Computed values

When Ti₂Ni₃Al (space group P3̄m1) is calculated with DFT-PBE, the bulk modulus B_0 is 160 GPa.
When LuOs2 (space group P63/mmc) (no spin) is calculated with DFT-r2SCAN, the bulk modulus B_0 is 239 GPa.
When LiSrLuTe3 (space group Cmcm) is calculated with r2SCAN+rVV10, the bulk modulus B_0 is 40 GPa.
We ran DFT-r2SCAN on SrCaGe (space group Pnma) and found that its bulk modulus B_0 is 36 GPa.
We ran DFT-r2SCAN on Li₂CuScO₄ (space group I4̄m2) and found that its bulk modulus B_0 is 138 GPa.
We ran r2SCAN+rVV10 on BaPbF₆ (space group R3̄) and found that its bulk modulus B_0 is 49 GPa.
When PdGa₅ (space group I4/mcm) is calculated with DFT-r2SCAN, the bulk modulus B_0 is 87 GPa.
We ran DFT-PBE on Cu₂Be₄S₃ (space group P4̄m2) and found that its bulk modulus B_0 is 90 GPa.
We ran DFT-PBE on NdB₆ (space group Pm3̄m) and found that its bulk modulus B_0 is 175 GPa. When it is measured, the bulk modulus is 205 GPa (single crystal, 200 K, ultrasonic).
We ran DFT-r2SCAN on CaRu2P2 (space group I4/mmm) and found that its bulk modulus B_0 is 104 GPa.
When YRuIrB2 (space group F222) is calculated with DFT-PBE, the bulk modulus B_0 is 189 GPa.
We ran DFT-r2SCAN on Z phase (CrNbN) and found that its bulk modulus B_0 is 227 GPa.
We ran DFT-r2SCAN on cubic TlMnCl₃ and found that its bulk modulus B_0 is 39 GPa.
When Fe2P (space group P-62m) is calculated with DFT-PBE, the bulk modulus B_0 is 219 GPa. As measured, it has a bulk modulus of 165 GPa (powder).
When PaO₂F (space group Fm3̄m) is calculated with DFT-r2SCAN, the bulk modulus B_0 is 282 GPa.
We ran DFT-r2SCAN on YRhIn (space group P6̄2m) and found that its bulk modulus B_0 is 107 GPa.
We ran DFT-r2SCAN on Ni₆SbTe₂ (space group I4mm) and found that its bulk modulus B_0 is 120 GPa.
We ran DFT-r2SCAN on Ca2LaCu6 (space group P6/mmm) and found that its bulk modulus B_0 is 63 GPa.
We ran r2SCAN+rVV10 on CrAsO₃ (space group P6₃22) and found that its bulk modulus B_0 is 49 GPa.
We ran DFT-r2SCAN on ScCr2Al4 (space group I4/mmm) and found that its bulk modulus B_0 is 90 GPa.
We ran DFT-r2SCAN on B2 YZn and found that its bulk modulus B_0 is 66 GPa. As measured, YZn (Pm-3m) has a bulk modulus of 62 GPa.
When Er2Al3C4 (space group P63/mmc) is calculated with DFT-r2SCAN, the bulk modulus B_0 is 164 GPa.
We ran DFT-r2SCAN on EuCo2P2 (space group I4/mmm) and found that its bulk modulus B_0 is 90 GPa.
We ran DFT-r2SCAN on BaPd₂GeP (space group P4/nmm) and found that its bulk modulus B_0 is 43 GPa.
We ran DFT-r2SCAN on ZrCuAl (space group Imma) and found that its bulk modulus B_0 is 127 GPa.
We ran DFT-r2SCAN on EuRu2 (space group Fd-3m) and found that its bulk modulus B_0 is 141 GPa.
We ran r2SCAN+rVV10 on YCu3Te3 (space group R-3) and found that its bulk modulus B_0 is 56 GPa.
When NiOs₂Ir₂ (space group I4/mmm) (non-spin-polarized) is calculated with DFT-r2SCAN, the bulk modulus B_0 is 353 GPa.
When RbAu₃S₂ (space group P3̄m1) is calculated with r2SCAN+rVV10, the bulk modulus B_0 is 20 GPa.
We ran DFT-r2SCAN on CsNa₃Th₂F₁₂ (space group P1̄) and found that its bulk modulus B_0 is 28 GPa.
We ran r2SCAN+rVV10 on hexagonal Li₂O₂ and found that its bulk modulus B_0 is 84 GPa. Experimentally, it has a bulk modulus of 94.77 GPa (powder, synchrotron XRD in a diamond anvil cell to 57 GPa).
We ran DFT-r2SCAN on cubic K₂SiF₆ (space group Fm3̄m) and found that its bulk modulus B_0 is 25 GPa.